Computed values

With rVV10, we obtain for VPd3 (space group P63/mmc) a K_0 of 179 GPa. In experiments on VPd3 (I4/mmm), the bulk modulus is 180.3 GPa (ultrasonic sound velocities at 10 MHz).